Calculated properties

Within PET-MAD-S 1.6 (machine-learned potential), calcium hydride (CaH2) (space group No. 136) is found to have a cell volume per atom of 16 Å³ per atom. Experiment gives CaH2 (Pnma) a volume of 12.23 Å³/atom (293 K, diffraction).
Co2 Ni1 Ru2 Si10 (space group No. 160) (+1.5% [0001] uniaxial strain) was studied in DFT-PBE, where its cell volume per atom equals 14 Å³ per atom.
Within MACE-MPA-0 (machine-learned potential), Bi1 Mn1 Pt1 (space group No. 131) is found to have a cell volume per atom of 22 Å³ per atom.
Within DFT-r2SCAN, Mo1 Ta1 (space group No. 65) is found to have a cell volume per atom of 17 Å³ per atom.
Within DFT-PBE, Ba2 O6 Sn1 Ti1 (space group No. 123) is found to have a cell volume per atom of 14 Å³ per atom.
Within DFT-PBEsol, cubic barium zirconate (space group No. 221) is found to have a cell volume per atom of 15 Å³ per atom. Experiment gives it a volume of 14.73 Å³/atom (diffraction).
Within DFT-r2SCAN, vanadium dioxide (VO2) (space group No. 225) is found to have a cell volume per atom of 9 Å³ per atom. In experiments on VO2 (P21/c), the volume is 9.84 Å³/atom (diffraction).
Within DFT-PBE, Mg1 O3 Zn2 (space group No. 8) (Cm-type order, 39% pairs of dissimilar atoms) is found to have a cell volume per atom of 12 Å³ per atom.